compound & symmetry & system & experiment & theory & remark & result \\
\hline
SrNiGeN & P4/nmm, #129 & - & - & DFT-PBEsol & - & bulk modulus 105 GPa \\
bronze-phase TiO$_{2}$ & - & - & TiO2 (P42/mnm): volume 10.41 Å³/atom (diffraction) & PET-OMat-S (machine-learned potential) & - & volume 12 Å³ per atom \\
ZrNiB$_{4}$ & Cmmm, #65 & - & - & TM & - & density of states within about 0.4 eV of the Fermi level 0.301 states/eV per atom \\
Cs2SrSn2Se2S2 & C2/m & - & - & DFT (LDA) & doubtful: it includes the strain energy of another functional's geometry & energy of mixing from Cs2SrSn2Se4 and Cs2SrSn2S4 in the C2/m structure 3.091 meV/atom \\
AgAu$_{2}$Al & Cm, #8 & - & - & PET-OMAD-S (machine-learned potential) & - & bulk modulus 131 GPa \\
Cu2ZnSiO4 & I-4 & - & - & DFT-PBEsol & - & lowest optical phonon at the zone centre (negative if imaginary) -104.5 cm⁻¹ \\
GaNbO$_{4}$ & F$\bar{4}$3m, #216 & - & - & DFT-HSE06 & - & bulk modulus 96 GPa \\
CsCl-type LuPd & - & - & - & BLYP & - & density of states within about 0.2 eV of the Fermi level 0.587 states/eV per atom; mean Fermi velocity 7.545 10⁵ m/s \\
ScNb$_{2}$Mn$_{3}$ & P4/mmm, #123 & under 8 GPa & - & DFT-HSE06 & - & calculated band gap 0.0 eV \\
Ca$_{2}$ZnWO$_{6}$ & I4/m, #87 & - & - & WC & - & calculated smallest direct gap 3.097 eV \\
Cd$_{3}$Be$_{3}$Se$_{5}$Te & P3m1, #156 & - & - & r2SCAN+SOC & - & calculated smallest direct gap 1.351 eV \\
MgV$_{2}$O$_{2}$F$_{8}$ & C2/m, #12 & - & - & LDA+U & - & volume 13 Å³ per atom \\
CaB$_{2}$TiO$_{6}$ & R$\bar{3}$c, #167 & - & - & DFT-PBEsol & - & static permittivity 15 \\
Nb$_{3}$Co$_{2}$In$_{3}$ & P$\bar{6}$2m, #189 & - & - & PET-OMat-S (machine-learned potential) & - & lowest optical phonon at the zone centre (negative if imaginary) 91.40 cm⁻¹ \\
V$_{2}$Al$_{3}$ & P4/m, #83 & cell parameters taken from Ti$_{2}$Al$_{3}$ & - & LAK & - & density of states within about 0.2 eV of the Fermi level 0.657 states/eV per atom \\
InAl$_{2}$PAs$_{2}$ & I$\bar{4}$m2, #119 & uniaxially strained by -3% along [110], zero transverse strain & - & GFN1-xTB (tight binding) & - & energy relative to the unstrained cell 5.923 meV/atom; uniaxial stress, positive in tension -2.759 GPa \\